First-principles data

| crystal | space group | system | method | atomic volume [Å³ per atom] | observed |
|---|---|---|---|---|---|
| Ru2Ni4Al3Ge3 | I4/mmm | - | r2SCAN meta-GGA | 12 | - |
| Ti2Mg | Cmcm | - | HISS+SOC | 18 | - |
| B3Sb2P | Cmc21 | - | r²SCAN+D3(BJ) | 15 | - |
| ZnO | F-43m | - | rSCAN | 12 | ZnO (P63mc): volume = 11.80 Å³/atom (diffraction) |
| Na2ThCl6 | P-31m | - | r²SCAN+D3(BJ) | 28 | - |
| ZrRuNiGa | F-43m | - | HSE06 hybrid DFT | 15 | - |
| La3AlS | Pm-3m | - | r²SCAN-L | 33 | - |
| zinc-blende GaN | F-43m | +2% biaxial strain in the (110) plane | r2SCAN meta-GGA | 12 | unstrained GaN (P63mc): volume = 11.52 Å³/atom (diffraction) |
| TiCuB | Cmcm | -2.25% biaxial strain parallel to (001) | r²SCAN+D3(BJ) | 10 | - |
| silver aluminum telluride | P-4m2 | - | LAK | 32 | AgAlTe2 (I-42d): volume = 29.31 Å³/atom (diffraction) |
| ZrAgGa2 | P4/mmm | - | DFT (PBEsol) | 17 | - |
| BaCa2LaNi | P4/mmm | - | DFT (PBEsol) | 35 | - |
| Sr6ZrO8 | Fm-3m | at 6 GPa | HSE06 hybrid DFT | 16 | - |
| Na4CaSb2 | R-3m | - | r2SCAN meta-GGA | 28 | - |
| InBi | P4/nmm | - | r²SCAN+rVV10 | 31 | volume = 29.88 Å³/atom (diffraction) |
| Cu2CdSnSe2Te2 | Fmm2 | - | DFT (PBEsol) | 27 | - |
| W3Zn2CdGe6 | Fmmm | - | DFT (PBEsol) | 16 | - |
| ordered Ta0.5Nb0.5Pd | P4mm | - | HSE06 hybrid DFT | 16 | - |
| Mo2BSn | P63/mmc | - | DFT (PBEsol) | 15 | - |
| Cu3In | P63/mmc | - | r2SCAN meta-GGA | 14 | - |
| magnesium oxide | I4/m | - | PET-OMat-S+D3(BJ) (machine-learned potential) | 14 | MgO (Fm-3m): volume = 9.34 Å³/atom (diffraction) |
| Rb2SBr4I2 | C2/m | - | MACE-MPA-0 (machine-learned potential) | 38 | - |
| TaMo3 | Immm | - | PET-OMat-S (machine-learned potential) | 16 | - |
| Cs2RbKCl3F | Pm | - | PBEsol+D3(BJ) | 32 | - |
| HfPdCuIn | F-43m | +4.5% biaxial strain parallel to (110) | DFT (PBEsol) | 17 | - |
| ordered CuAlSe0.5S1.5 | C2 | uniaxially strained by +1% along [010] | SOGGA | 19 | - |
| AlBP2 | P3m1 | at 6 GPa | DFT-LDA | 15 | - |
| Cu2HgPbS4 | I-42m | at 2 GPa | DFT (PBEsol) | 21 | - |
| CuGaSeS | Cc | - | MS-B86bl | 20 | - |
| BaSn2 | Fd-3m | - | LAK | 34 | BaSn2 (P-3m1): volume = 34.65 Å³/atom (293 K, diffraction) |
| pirquitasite (silver zinc tin sulfide) | I-4 | - | DFT-LDA | 21 | - |
| WNb | P21/m | - | HSEsol | 16 | - |